Calculated properties

formula, symmetry, measured, method, remark, result
C15 Co2Zr, Fd-3m, -, B3LYP, in its own antiferromagnetic order, total magnetic moment per atom 0.00 μB per atom
cubic PdMn, Pm-3m, volume 15.63 Å³/atom (diffraction), BLYP, -, atomic volume 15.4 Å³/atom